Measurements on Sb2Te3 (R-3m) find a density of 6.57 g/cm³. r2SCAN gives antimony tritelluride in R3̄c a lattice constant a of 7.679 angstrom, a lattice constant c of 21.29 angstrom, a crystallographic density Dx of 5.739 g/cc and an average nearest-neighbor distance ⟨dNN⟩ of 3.023 angstrom.
HSE06+D3 predicts that InGaSSe in R3m has a lattice constant a of 3.800 angstrom, a lattice constant c of 49.59 angstrom, a crystallographic density Dx of 4.748 g/cc, an average nearest-neighbor distance ⟨dNN⟩ of 2.489 angstrom, a shortest Ga–neighbor distance in the first coordination shell of 2.398 angstrom and a maximum first-shell Ga–neighbour separation r_max of 2.630 angstrom.
r2SCAN+D3(BJ) predicts that VMoS₂Se₂ in R3m (ε_biax = -2.4% in the (0001) plane) has a lattice constant a of 3.165 angstrom, a lattice constant c of 37.84 angstrom, a crystallographic density Dx of 5.598 g/cc, an average nearest-neighbor distance ⟨dNN⟩ of 2.400 angstrom, a shortest S–neighbor distance in the first coordination shell of 2.325 angstrom and a maximum first-shell S–neighbour separation r_max of 2.389 angstrom.
In the lab, SrTa4O11 (P6322) at ambient pressure shows a = 6.254, c = 12.332 Å (295 K, diffraction). HSE06 predicts that SrTa₄O₁₁ in P6₃22 (under 4 GPa pressure) has a lattice constant a of 6.206 angstrom, a lattice constant c of 12.28 angstrom, a crystallographic density Dx of 8.005 g/cc, an average nearest-neighbor distance ⟨dNN⟩ of 2.000 angstrom, a shortest O–neighbor distance in the first coordination shell of 1.947 angstrom and a maximum first-shell O–neighbour separation r_max of 2.042 angstrom.
r2SCAN predicts that pyrochlore Lu₂Pt₂O₇ (ε_biax = -2.4% in the (111) plane) has a lattice constant a of 10.02 angstrom, a crystallographic density Dx of 11.28 g/cc, an average nearest-neighbor distance ⟨dNN⟩ of 2.042 angstrom, a shortest O–neighbor distance in the first coordination shell of 1.993 angstrom, a maximum first-shell O–neighbour separation r_max of 2.204 angstrom and a strain component in the direction normal to (111) of 1.997 %.
r2SCAN predicts that Hf3IrPdIn3 in P-6 has a lattice constant a of 7.443 angstrom, a lattice constant c of 3.314 angstrom, a crystallographic density Dx of 12.31 g/cc, an average nearest-neighbor distance ⟨dNN⟩ of 2.800 angstrom, a shortest Ir–neighbor distance in the first coordination shell of 2.722 angstrom and a maximum first-shell Ir–neighbour separation r_max of 3.314 angstrom.
Measurements on NiAs2 (Pnnm) find a = 4.758, b = 5.795, c = 3.544 Å (on the paper's own axes). Measurements on unstrained NiAs2 (marcasite, Pnnm) find a density of 7.088 g/cm³ (298 K). r2SCAN predicts that marcasite-type nickel diarsenide (ε_biax = +0.75% in the (001) plane) has a lattice constant a of 4.790 angstrom, a b lattice parameter of 5.813 angstrom, a lattice constant c of 3.525 angstrom, a crystallographic density Dx of 7.055 g/cc, an average nearest-neighbor distance ⟨dNN⟩ of 2.359 angstrom and a shortest Ni–neighbor distance in the first coordination shell of 2.359 angstrom.
When Ba2GeSe4 (P21/m) is measured, a = 6.996, b = 7.094, c = 9.174 Å (diffraction structure determination, on the paper's own axes). HSE06 gives Ba₂GeSe₄ in P2₁/m a lattice constant a of 7.143 angstrom, a b lattice parameter of 7.127 angstrom, a lattice constant c of 9.172 angstrom, a crystallographic density Dx of 4.975 g/cc, an average nearest-neighbor distance ⟨dNN⟩ of 2.612 angstrom and an angle between the a and c axes of the conventional cell of 108.5 deg.
In the lab, Zn4ScAlO7 (P63/mmc) shows a = 3.243, c = 32.55 Å ((1,4)-type). r2SCAN gives Zn₄ScAlO₇ in P6₃/mmc a lattice constant a of 3.224 angstrom, a lattice constant c of 32.73 angstrom, a crystallographic density Dx of 5.023 g/cc and an average nearest-neighbor distance ⟨dNN⟩ of 1.950 angstrom.
Experiment gives unstrained TeO2 (P43212) a = 4.809, c = 7.61 Å (powder X-ray diffraction). Experiment gives unstrained TeO2 (α (paratellurite), P41212) a density of 6 g/cm³ (single crystal). HSE06 predicts that alpha-TeO2 in P41212 (+1% uniaxial strain along [001]) has a lattice constant a of 4.856 angstrom, a lattice constant c of 7.763 angstrom, a crystallographic density Dx of 5.790 g/cc, an average nearest-neighbor distance ⟨dNN⟩ of 1.869 angstrom, a shortest O–neighbor distance in the first coordination shell of 1.869 angstrom and a maximum first-shell O–neighbour separation r_max of 2.111 angstrom.
PBEsol gives Co₂NiIn₃ in P4/mmm a lattice constant a of 3.099 angstrom, a lattice constant c of 9.190 angstrom, a crystallographic density Dx of 9.803 g/cc and an average nearest-neighbor distance ⟨dNN⟩ of 2.669 angstrom.
r2SCAN gives YCuPb in P6₃/mmc a lattice constant a of 4.550 angstrom, a lattice constant c of 7.570 angstrom, a crystallographic density Dx of 8.799 g/cc and an average nearest-neighbor distance ⟨dNN⟩ of 2.831 angstrom.
rVV10 predicts that C4Se6 in P21/c (at 4 GPa) has a lattice constant a of 5.886 angstrom, a b lattice parameter of 6.662 angstrom, a lattice constant c of 10.23 angstrom, a crystallographic density Dx of 4.511 g/cc, an average nearest-neighbor distance ⟨dNN⟩ of 1.757 angstrom and a shortest C–neighbor distance in the first coordination shell of 1.356 angstrom.
PBEsol gives V₂Fe₃Ni₄ in C2/m (remark: doubtful) a lattice constant a of 8.051 angstrom, a b lattice parameter of 3.491 angstrom, a lattice constant c of 7.471 angstrom, a crystallographic density Dx of 8.522 g/cc, an average nearest-neighbor distance ⟨dNN⟩ of 2.449 angstrom and an angle between the a and c axes of the conventional cell of 110.7 deg.
r2SCAN predicts that MgZn4Se4Te in Imm2 (-3.6% biaxial strain in the (001) plane) has a lattice constant a of 3.964 angstrom, a b lattice parameter of 3.965 angstrom, a lattice constant c of 30.21 angstrom, a crystallographic density Dx of 5.101 g/cc, an average nearest-neighbor distance ⟨dNN⟩ of 2.470 angstrom and a shortest Zn–neighbor distance in the first coordination shell of 2.446 angstrom.
r2SCAN predicts that Pd₂Au₃AgIn₃ in P6̄2m (under 10 GPa pressure) has a lattice constant a of 7.760 angstrom, a lattice constant c of 2.928 angstrom, a crystallographic density Dx of 13.66 g/cc, an average nearest-neighbor distance ⟨dNN⟩ of 2.772 angstrom, a shortest Ag–neighbor distance in the first coordination shell of 2.742 angstrom and a maximum first-shell Ag–neighbour separation r_max of 2.928 angstrom.